Simulation summary

silver(I) selenide [Pnma, #62], (001) surface, 13.8 Å slab by HISS -> calculated smallest direct gap 0.588 eV; vs experiment: bulk Ag2Se (P212121): band gap = 0.07 eV (approximate)
ordered MoSe<sub>0.5</sub>Te<sub>1.5</sub> [Cm, #8], sheet, 3-layer slab by HSE06 -> calculated smallest direct gap 1.024 eV, hole mass (harmonic mean over directions) 0.616 m_e
indium sesquioxide [R-3, #148], (11-20) surface, 5.5 Å slab by HSE06 -> calculated smallest direct gap 2.567 eV; vs experiment: bulk In2O3 (cubic, Ia-3): band gap = 2.8 eV (direct)
NaRhS2 [P-3m1], (10-10) surface, 9.3 Å film by HSE12s -> calculated smallest direct gap 1.322 eV
ordered Ga<sub>0.5</sub>Al<sub>0.5</sub>N [Cm, #8] by rev-vdW-DF2 -> calculated smallest direct gap 2.933 eV
ilmenite-type magnesium metagermanate by vdW-DF-cx -> calculated smallest direct gap 4.399 eV; vs experiment: MgGeO3 (Pbca): optical gap = 5.68 eV (polycrystal, 295 K, diffuse reflectance)
CuI [P-3m1], sheet, 1 layer by HSE06+D3 -> calculated smallest direct gap 3.367 eV, hole mass (harmonic mean over directions) 0.489 m_e; vs experiment: bulk CuI (F-43m): band gap = 3.1 eV (approximate value)
MgCuP [P6<sub>3</sub>mc, #186] by HSE06 -> calculated smallest direct gap 1.143 eV
UBi<sub>2</sub>O<sub>6</sub> [P-3m1, #164], (11-20) surface, 7.7 Å slab by PBEsol -> calculated smallest direct gap 1.598 eV
InAlO3 [R3c], (11-20) surface, 7.7 Å film by HSE06 -> calculated smallest direct gap 3.411 eV
ordered Ga<sub>0.6</sub>Al<sub>0.4</sub>P<sub>0.8</sub>Sb<sub>0.2</sub> [R3m, #160], (11-20) surface, 3.9 Å slab by r2SCAN -> calculated smallest direct gap 2.270 eV
CdHgOSe [Pca21], (100) surface, 6.7 Å film by HSE12s+SOC -> calculated smallest direct gap 1.533 eV
In<sub>2</sub>ZrCl<sub>6</sub> [C2/m, #12], (001) surface, 11.5 Å slab by HSE06 -> calculated smallest direct gap 3.690 eV
half-Heusler LuPtSb [F-43m, #216] by HISS -> calculated smallest direct gap 0.810 eV
Rb2WF4Cl2 [C2/m], (010) surface, 6.2 Å film by PBEsol (remark: doubtful: the gap is so narrow that the bands may be crossed or inverted) -> calculated smallest direct gap 0.083 eV
AgZnAsO<sub>4</sub> [I-4, #82] by HISS+SOC -> calculated smallest direct gap 4.278 eV